Calculated properties

formula  symmetry  experiment  theory  atomic volume [Å^3/atom]
Mg2Ni2RhZn5  P4/mbm  -  r2SCAN  14
Bi3AlS6  Cmc2_1  -  r2SCAN+rVV10  24
Li2FeTeO6  P1  -  r2SCAN+U  10
Ba4PdGa  C2/c  -  r2SCAN  42
Ti5InBi2  I4/mcm  -  r2SCAN  19
BaFePoO6  C2  -  r2SCAN+U  16
Ta5Ga3  I4/mcm  -  r2SCAN  17
C16H20F12O4  P-1  -  r2SCAN+rVV10  9
Ba2NiPd3Sb4  P-4m2  -  r2SCAN  24
C3H7MgNO7  P2_12_12_1  volume 10.13 Å³/atom (293 K, diffraction)  r2SCAN+rVV10  10
TiCrPt6  P4/mmm  -  r2SCAN  15
La8NiGa2  C2/m  -  r2SCAN  30